Calculated properties

According to r2SCAN, BiScTeO$_6$ (space group P-31c, no. 163) has a bulk modulus of 139 GPa.
At the r2SCAN level, a neutral Ni-site vacancy in Ti$_6$Ni$_{17}$Ge$_4$Si$_3$ (space group Fmm2, no. 42) shows a change of the net moment by a vacancy of 0.00 μB.
At the r2SCAN level, the (110) surface of Co21Ga2B6 (space group Fm-3m) shows a surface energy of 2.49 J/m².
At the r2SCAN+rVV10 level, Li$_2$HgSn$_2$F$_{12}$ (space group P312, no. 149) shows a density of 5.39 g/cm³, an energy above competing phases of 3 meV/atom and a cohesive energy of 3.97 eV/atom.
At the r2SCAN level, K2Pt8P (space group Amm2) shows a density of 13.64 g/cm³, an energy above competing phases of 41 meV/atom, a cohesive energy of 4.89 eV/atom and a states at Fermi level of 0.58 per eV per atom.
At the r2SCAN+rVV10 level, Rb$_{13}$LiAg$_7$Tb$_7$Cl$_{42}$ (space group R3, no. 146) shows a density of 3.73 g/cm³ and an energy above competing phases of 30 meV/atom.
At the r2SCAN level, the (0001) surface of Hf3Sn2B3 (space group P-6m2) (slab: large) shows an adsorption energy of H by r2SCAN of 0.06 eV.
At the r2SCAN level, a (10-1)-oriented surface of RbAgZrTe$_2$S (space group P2$_1$/m, no. 11) (remark: may be polar) shows a surface energy of 0.54 J/m².
According to r2SCAN, La$_2$GaN$_2$ (space group P4/nmm, no. 129) has a density of 6.82 g/cm³, an energy above competing phases of 60 meV/atom, a cohesive energy of 5.32 eV/atom and a states at Fermi level of 0.25 per eV per atom.
At the a hybrid's calculation of manganese's light (HSE06 ΔSCF on r2SCAN+U's structure, scaled to measurement) level, Mg$_2$Al$_2$Te$_2$Se$_3$ (space group P-3m1, no. 164) shows an energy of Mn²⁺'s emission of 1.84 eV.
According to r2SCAN+U, NiV2O6 (space group Pbam) (remark: the magnetic order is undecided) has a magnetic moment of 0.22 μB per atom.
At the r2SCAN+rVV10 level, Li$_2$Mg$_2$Sb$_2$H (space group P-42m, no. 111) (non-spin-polarized) shows a volume of 21.0 Å³ per atom.
According to r2SCAN, the (101) surface of SrCN2 (space group I4/mcm) has a surface energy of 0.75 J/m².
At the r2SCAN+rVV10 level, HfCo$_2$ (space group P6/mmm, no. 191) (non-spin-polarized) shows a formation energy of 0.02 eV per atom. Measurements on HfCo2 (Fd-3m) find a formation enthalpy of -118 kJ/mol (by direct synthesis calorimetry).
According to PBEsol, HgRhSiO$_4$(OH) (space group Pnma, no. 62) has a bulk modulus of 145 GPa.
At the rev-vdW-DF2 level, zirconium diiodide (ZrI$_2$) (space group P6$_3$/mmc, no. 194) shows a magnetic moment of 0.00 μB per atom.